Co2SSe [P4mm, no. 99] | PBE+D3(BJ) | volume: 15.8 Å³/atom
Ca3Ga2O5Cl2 [I4/mmm], +2% uniaxial strain along [110], other dimensions held | SevenNet-0+D3(BJ) (machine-learned potential) | energy relative to the unstrained cell: 3.705 meV/atom | uniaxial stress, positive in tension: 4.173 GPa
Al3GaN4 [P3m1, no. 156] | PBEsol | volume: 10.9 Å³/atom
CdTe5Zn4 [I-4m2, no. 119], under 2 GPa pressure | PBE+D4 | calculated band gap: 1.30 eV
MoSe4Ta, atomically thin sheet | PBEsol | density of states within about 0.2 eV of the Fermi level: 0.580 states/eV per atom
Co2FeMnNi4 [Pmm2, no. 25] | MACE-MPA-0 (machine-learned potential) | volume: 11.4 Å³/atom
HfZrTi2O8 [Pm], +2% uniaxial strain along [001] | RPBE | mean electron mass: 1.04 m_e
In2GeSiO7 [Cm], -0.75% biaxial strain in the (100) plane | PBE | volume: 12.8 Å³/atom
CuNbO3 [R-3c], -2% uniaxial strain along [11-20] | PBE (remark: doubtful: the gap is so narrow that the bands may be inverted) | hole mass (harmonic mean over directions): 2.566 m_e
LaLuCO [R3m], -3% uniaxial strain along [0001] | PBEsol | mean transverse strain: 0.883 %
AlGaIn2O6 [P-6m2, no. 187], +1% isotropic strain within the (11-20) plane | HSE06@PBE | calculated smallest direct gap: 3.663 eV
zinc-blende GaN [F-43m] | GW (G₀W₀@PBE) | calculated smallest direct gap: 2.884 eV; vs experimental value: band gap = 3.28 eV
GaInN3Sc [P3m1, no. 156], +1.5% uniaxial deformation along [1-100] | PBE | volume: 14.3 Å³/atom
AlSbSe2Te [R3m, no. 160], at the lattice parameters of SbScSe2Te | PBE+D3(BJ) | lowest optical phonon at the zone centre (negative if imaginary): 45.94 cm⁻¹
HgP6Sn3Zn2 [P-4m2, no. 115], -2% isotropic strain within the (110) plane | PET-MAD-S 1.6 (machine-learned potential) | energy relative to the unstrained cell: 5.891 meV/atom | mean in-plane stress, positive in tension: -1.990 GPa
GaInSe2, atomically thin sheet, biaxial in-plane strain ε = +3% | PBEsol | mean distance to the nearest neighbour: 2.535 Å | height between the outermost atoms: 5.156 Å | shortest distance from Ga to its first shell of neighbours: 2.476 Å | longest distance from Ga to its first shell of neighbours: 2.522 Å
CGePb2 [P-4m2, no. 115] | PET-OMAD-S (machine-learned potential) | volume: 24.4 Å³/atom
C2CrNb [R-3m, no. 166] | revPBE | density of states within about 0.2 eV of the Fermi level: 0.516 states/eV per atom | mean Fermi velocity: 3.748 10⁵ m/s | spin polarisation near the Fermi level: 29.99 % | largest spin moment on one atom: 1.647 μB
Ba2FeHgS4 [P4/mmm, no. 123] | PBE (remark: doubtful: it includes the strain energy of another functional's geometry) | energy of formation: -1.07 eV/atom
Cl5Cs3Zn [I4/mcm, no. 140], +1.5% uniaxial deformation along [100] | revPBE | calculated band gap: 4.72 eV
CGe2Pb3 [P3m1, no. 156] | PBEsol | bulk modulus: 49 GPa
TaNbC2 [R-3m] | r2SCAN+D3(BJ) | volume: 11.1 Å³/atom
GeNi2Si [P2_1/m, no. 11], -1.2% isotropic strain within the (001) plane | PBEsol | density of states within about 0.2 eV of the Fermi level: 0.281 states/eV per atom | energy relative to the unstrained cell: 3.380 meV/atom | mean in-plane stress, positive in tension: -3.535 GPa
BaSrLaRuO6 [R3], -3% biaxial strain in the (0001) plane | HSE06@PBE | largest spin moment on one atom: 2.002 μB
Al9FeNa3Si5 [P-62m, no. 189] | PBE | volume: 17.6 Å³/atom
IrCo3 [Pm-3m] | PBE | lattice constant a: 3.625 Å | density: 12.86 g/cm³ | mean distance to the nearest neighbour: 2.564 Å
MnVZn6 [P4/mmm, no. 123] | LDA | energy of formation: -0.05 eV/atom
GaAlBN3 [P3m1], at 5 GPa | PBE | mean electron mass: 0.41 m_e
C14 Os2Sc | PET-OMat-S (machine-learned potential) | volume: 16.8 Å³/atom
O4TiZr [Cmmm, no. 65], +0.75% uniaxial deformation along [001] | PBE (remark: without LO-TO splitting) | top optical phonon: 760 cm-1; vs experimental value: unstrained O4TiZr (alloy, Pbcn): highest zone-centre phonon = 799 cm⁻¹ (Raman spectroscopy)
GaIn3Te4 [I-42m, no. 121] | r2SCAN (remark: without LO-TO splitting) | top optical phonon: 205 cm-1
CdGeP2 [R3m, no. 160], +3% isotropic strain within the (0001) plane | LDA | density of states within about 0.2 eV of the Fermi level: 0.249 states/eV per atom | mean Fermi velocity: 3.541 10⁵ m/s | energy relative to the unstrained cell: 15.59 meV/atom | mean in-plane stress, positive in tension: 3.654 GPa